potassium copper sulfide (KCu₃S₂) (C2/m, #12)
functional: vdW-DF2
remark: it relaxed far from the starting structure
enthalpy of formation: -0.57 eV/atom

cubic thallium iodide
functional: SCAN
remark: without LO-TO splitting
maximum zone-center phonon frequency (no LO-TO splitting): 22 1/cm
experiment: zone-centre TO phonon 52 cm⁻¹ (CsCl type)

cubic hafnium(IV) nitride
functional: rVV10
enthalpy of formation: -1.61 eV/atom

CsCl-type rhodium aluminide
functional: PET-MAD (a learned potential that was trained on r²SCAN), at its own relaxed structure and not DFT's
cell volume per atom: 13.2 Å³ per atom

rubidium copper vanadium sulfide (RbCu₂VS₄) (Ama2, #40)
functional: r²SCANh
calculated min. direct gap: 2.08 eV
experiment: band gap 1.45 eV (optical measurement)

pyrochlore yttrium dititanate (Fd3̄m, #227), based on the r2SCAN crystal structure
functional: HSE06
calculated bandgap: 4.49 eV

thulium orthoferrite (Pnma, #62)
functional: HSE06
remark: of the electrons alone, at long wavelengths
optical index n: 2.22
birefringence Δn: 0.0576

V2AlC MAX phase (P63/mmc)
functional: MS2
sound velocity, longitudinal: 8.61 km/s
v_T: 5.25 km/s
Debye temperature T_D: 758 K
experiment: longitudinal speed of sound 7.989 km/s (polycrystal, ultrasonic speeds of sound), transverse speed of sound 4913 m/s (211 MAX phase), Debye temperature 696 K (211 MAX phase, from elastic constants)